Crystal & Symmetry & Case & measured & Functional & Remark & Result \\
\hline
WC-type niobium nitride & #187 & +2% uniaxial deformation along [0001], cell otherwise fixed & unstrained NbN (δ, cubic, Fm-3m): band gap 0 eV (a metal, no gap) & WC & - & theoretical band gap 0.00 eV \\
CoCr$_{2}$As$_{2}$O$_{10}$ & #14 & - & - & PBE+U & - & formation energy -1.75 eV/atom \\
nickel oxide & #166 & - & NiO (Fm-3m): volume 9.08 Å³/atom (diffraction) & PBE+U & - & volume 9.6 Å³/atom \\
Cs₂TaNbO₆ & P4/mmm, tetragonal & - & - & r²SCAN & - & elastic constant C33 365.0 GPa; elastic constant C44 123.3 GPa; Poisson's ratio (Hill average) 0.225; longitudinal speed of sound in a polycrystal 6.874 km/s; transverse speed of sound in a polycrystal 4.098 km/s; elastic Debye temperature 561.1 K \\
orthorhombic zinc silicon nitride & - & - & - & revPBE+D3(BJ) & - & volume 10.3 Å³/atom \\
vacancy-ordered double perovskite cesium hexachlorotungstate(IV) & - & - & - & PET-MAD-S 1.6 (machine-learned potential) & - & longitudinal speed of sound in a polycrystal 2.375 km/s; transverse speed of sound in a polycrystal 1.369 km/s; elastic Debye temperature 145.9 K \\
ordered Cd$_{0.4}$Zn$_{0.6}$S$_{0.8}$Se$_{0.2}$ & #160 & at 0.5 GPa & - & r2SCAN+rVV10 & - & electron effective mass 0.16 m_e \\
BaSnHf$_{2}$O$_{6}$ & #123 & - & - & GGA-PBEsol & doubtful & hole mass (harmonic mean over directions) 0.838 m_e \\